Computed values

| Crystal | Space group | System | experimental value | Method | Result |
|---|---|---|---|---|---|
| Ti4MnCu3 | P4/mmm | - | - | DFT (r2SCAN) | calculated band gap 0.00 eV |
| ScSeTe | P-1 | - | - | GW (G0W0 from HSE06) | calculated smallest direct gap 1.720 eV |
| CaNi2AlAs | I-4m2 | - | - | DFT (r2SCAN) | formation energy -0.48 eV/atom |
| Sn2GePb5 | Amm2 | - | - | PET-MAD-S 1.6 (machine-learned potential) | volume 37.5 Å³/atom |
| Ti2TaV3C4 | P-3m1 | at a pressure of 8 GPa | - | DFT (r2SCAN) | lattice constant a 3.006 Å; lattice constant c 14.30 Å; density 7.085 g/cm³; mean distance to the nearest neighbour 2.046 Å; shortest distance from Ta to its first shell of neighbours 2.208 Å; longest distance from Ta to its first shell of neighbours 2.208 Å |
| ZrPt2Se6 | C2/m | (001) plane strained biaxially by +2.4% | - | GW (G0W0 from HSE06) | calculated band gap 1.33 eV |
| Ca3TeO6 | R-3 | - | - | DFT (PBEsol) | calculated smallest direct gap 4.013 eV |
| Co2B | I4/mcm | - | ordered moment = 0.8 μB (tetragonal CuAl2-type, for Co) | PBEsol+SOC | density of states within about 0.2 eV of the Fermi level 1.068 states/eV per atom; largest spin moment on one atom 0.910 μB; largest orbital moment on one atom, in size 0.033 μB |
| Ca3Ti2O7 | Cmc21 | +0.75% biaxial strain in the (001) plane | unstrained Ca3Ti2O7 (Cmc21): band gap = 3.94 eV (single crystal, 300 K, optical absorption) | DFT (r2SCAN) | calculated band gap 2.85 eV |
| Ti6Fe7 | R-3m | - | - | DFT (PBEsol) | formation energy -0.31 eV/atom |
| Sn5C4O | R-3m | - | - | SevenNet-l3i5 (machine-learned potential) | formation energy 0.86 eV/atom |
| Zr3GaN | Cmcm | under uniaxial strain of +2% in the [001] direction | - | PET-OMAD-S (machine-learned potential) | volume 16.9 Å³/atom |